First-principles data

Crystal	Symmetry	System	Method	Remark	E_f [eV/atom]	measured
trigonal In8AsP3Sb4	No. 156	-	PET-OMAD-S (machine-learned potential)	-	-0.1	-
monoclinic yttrium hafnate (Y2Hf2O7)	No. 12	-	revTPSS	doubtful: it includes the strain energy of another functional's geometry	-3.5	-
trigonal In2AsSb	No. 156	-	PBE+D3(BJ)	-	-0.1	-
orthorhombic NbIr2BiS8	No. 31	isolated sheet, 1 layer	MACE-MPA-0 (machine-learned potential)	doubtful: it includes the strain energy of another functional's geometry	-0.4	-
orthorhombic RuGeO4	No. 65	-	SevenNet-l3i5 (machine-learned potential)	-	-1.2	-
monoclinic strontium tellurite (SrTeO3)	No. 11	-	SevenNet-0+D3(BJ) (machine-learned potential)	-	-2.1	-
monoclinic BiSbTe3	No. 10	-	PBE+D3	-	-0.2	-
SnSi2GeO8	P-1	-	SevenNet-0 (machine-learned potential)	-	-2.1	-
monoclinic TiZrSe3Te	No. 6	isolated sheet, 1 layer	PBE+D3(BJ)	-	-1.0	-
SrBiS2F	P4/nmm	sheet, 1 layer	vdW-DF	doubtful: it includes the strain energy of another functional's geometry	-1.9	-
trigonal VTiZrN3	No. 156	-	r2SCAN	-	-1.6	-
monoclinic Ni2Co2GeSi3	No. 6	-	PBE	doubtful: it includes the strain energy of another functional's geometry	-0.4	-
rhombohedral Ru2BiTiO6	No. 146	-	optB88-vdW	doubtful: it includes the strain energy of another functional's geometry	-1.7	-
GaNbO4	C2/m	-	MACE-MPA-0 (machine-learned potential)	-	-2.4	-
M'-YTaO4	P2/c	-	PBE	-	-3.3	formation enthalpy = -2067 kJ/mol (M' monoclinic, powder, 298 K, oxide melt solution calorimetry with literature oxide enthalpies)
orthorhombic cobalt monophosphide	-	-	PBE	doubtful: it includes the strain energy of another functional's geometry	-0.6	formation enthalpy = -146 kJ/mol (298 K)
rhombohedral GST-124 (GeSb2Te4)	No. 160	isolated sheet, 1 layer	PBE	doubtful: it includes the strain energy of another functional's geometry	-0.1	-
tetragonal PtPdS2	No. 98	-	PBEsol	-	-0.4	-
orthorhombic Ti3HfN4Cl4	No. 35	-	PBE+D3(BJ)	-	-1.7	-
rhombohedral NbInO3	No. 160	-	LDA	doubtful: it includes the strain energy of another functional's geometry	-2.4	-
TiRh	P-6m2	-	PBE	doubtful: it includes the strain energy of another functional's geometry	-0.4	TiRh (phase not stated): formation enthalpy = -143 kJ/mol (calorimetry at 1400 K, high-temperature mixing calorimetry)
orthorhombic SnGeSSe	No. 26	-	PET-OMAD-S (machine-learned potential)	doubtful: it includes the strain energy of another functional's geometry	-0.3	-
In4Se3S	-	isolated sheet	LAK	doubtful: it includes the strain energy of another functional's geometry	-0.7	-
cubic niobium(IV) carbide	-	-	LDA	doubtful: it includes the strain energy of another functional's geometry	-0.6	formation enthalpy = -33.2 kcal/mol (298 K)
cubic Zn3MgSe4	No. 221	-	optB88-vdW	-	-0.7	-
tetragonal disodium acetylide (NaC)	No. 142	-	PET-OMAD-S (machine-learned potential)	-	0.3	formation enthalpy = 0.0446 eV/atom
triclinic Au2Rb2I3Cl3	No. 1	-	r2SCAN	-	-1.1	-
monoclinic SnGeSe4	No. 10	-	rev-vdW-DF2	-	-0.2	-
monoclinic SnNbS4	No. 10	-	PBE+D3(BJ)	-	-0.8	-
monoclinic scandium orthoaluminate (ScAlO3)	No. 12	-	PBEsol	doubtful: it includes the strain energy of another functional's geometry	-3.3	-
monoclinic NbTaYLaO8	No. 5	-	PBE	-	-3.3	-
Pd2GeSi	Pmn21	-	PBE	doubtful: it includes the strain energy of another functional's geometry	-0.5	-